DFT results

[r2SCAN+rVV10] ZrGeTeSe3 (space group Cmc21): elastic constant (C11) = 108 GPa, elastic constant (C12) = 14.1 GPa, elastic constant (C13) = 14.6 GPa, elastic constant (C22) = 28.0 GPa, elastic constant (C23) = 16.9 GPa, elastic constant (C33) = 75.7 GPa
[r2SCAN shifted to the HSE06 gap + spin-orbit coupling] Tl3AtBr2 (space group Immm): calculated onset above band gap = 0.05 eV, onset of direct absorption at 10 per μm = 2.51 eV, direct absorption at 589 nm = 3.7 per μm, efficiency of an ideal solar cell 0.5 μm thick by direct absorption = 25.0 %
[r2SCAN meta-GGA] Rb3InO3 (space group C2/m, no. 12): mean Bader charge (Rb) = 0.82 e, mean Bader charge (In) = 1.65 e, mean Bader charge (O) = -1.37 e
[r2SCAN meta-GGA] Mg3Pd3Ga8 (space group Immm, no. 71): colour CIELAB (L*) = 84, colour CIELAB (a*) = 1, colour CIELAB (b*) = 0.00, colour CIELAB (C*) = 1
[r2SCAN meta-GGA] HfTa2Fe9 (space group R-3m): mean Bader charge (Hf) = 1.63 e, mean Bader charge (Ta) = 0.90 e, mean Bader charge (Fe) = -0.38 e
[r2SCAN meta-GGA] Mg2NiGa8 (space group P4/mmm, no. 123): electrons per atom (filled shells, Ni 3d) = 8.9, band centre from the Fermi level (filled shells, Ni 3d) = -2.52 eV, electrons per atom (filled shells, Ga 4s) = 1.2, band centre from the Fermi level (filled shells, Ga 4s) = -6.15 eV, electrons per atom (filled shells, Ga 4p) = 2.2, band centre from the Fermi level (filled shells, Ga 4p) = -4.08 eV
[r2SCAN meta-GGA] SrHfSi2O7 (space group C2, no. 5): shear modulus = 68.1 GPa, Young's modulus = 177 GPa, Poisson ratio = 0.30, density = 5.13 g/cm³, hydrostatic bulk modulus = 140 GPa, universal anisotropy index = 1.3
[r2SCAN+rVV10] CsYIn2I6 (space group R3): formation energy = -1.2 eV/atom
[r2SCAN meta-GGA] Y5GeSe4 (space group I4/m, no. 87): wavelength (dip in reflectance) = 690 nm, reflectance (dip in reflectance) = 10 %
[r2SCAN meta-GGA] BaFe2P2 (space group I4/mmm): interband ε2 (3 eV) = 7.0, interband ε2 (5 eV) = 8.0
[HSE06 hybrid DFT] TaTe2 (space group P-6m2): calculated band gap = 0.0 eV [lab value: TaTe2 (C2/m): band gap = 0 eV (metallic, no gap)]
[HSE06 hybrid DFT] CdMn2Br6 (space group P-31m): calculated least direct gap = 4.05 eV
[r2SCAN+U] terbium iron garnet (Tb3Fe5O12): net moment without 4f moments = 5 μB per formula unit, magnetisation without 4f moments = 0.24 T
[r2SCAN meta-GGA] Ce2O2Se (space group P-3m1): volume = 20 Å³/atom
[r2SCAN meta-GGA] Ba2PtCuAl4 (space group Amm2, no. 38): bulk modulus = 55 GPa
[r2SCAN+rVV10] Sn3SeS3 (space group Cmcm): states at the Fermi level = 0.38 per eV per atom
[HSE06 hybrid DFT] Ce2PCl2 (space group P-3m1, no. 164): calculated band gap = 0.0 eV
[r2SCAN meta-GGA] HfZrAgAu (space group P4mm, no. 99): states at the Fermi level = 0.51 per eV per atom
[r2SCAN meta-GGA] Rb4CaZn3F12 (space group Im-3m, no. 229): electron effective mass = 0.51 m_e
[r2SCAN meta-GGA] Ba2Ti7O16 (space group R-3, no. 148): electron effective mass = 7.10 m_e
[r2SCAN meta-GGA] Sc11Pt4Al9 (space group Cmmm, no. 65): reflectance (450 nm) = 54 %, reflectance (550 nm) = 55 %, reflectance (633 nm) = 57 %, reflectance (650 nm) = 56 %
[r2SCAN+U] FeNbO4 (space group Pnc2, no. 30): electron effective mass = 7.50 m_e
[r2SCAN+rVV10] Nb3SI3Cl4 (space group P3m1, no. 156): electron effective mass = 2.60 m_e
[r2SCAN+U+rVV10] LiMn5Cl12 (space group C2/m, no. 12): field gradient Vzz (Li) = 0.035 ×10²¹ V/m², field gradient's asymmetry (Li) = 0.28, quadrupole coupling size (Li) = 0.033 MHz, highest NQR line (Li) = 0.017 MHz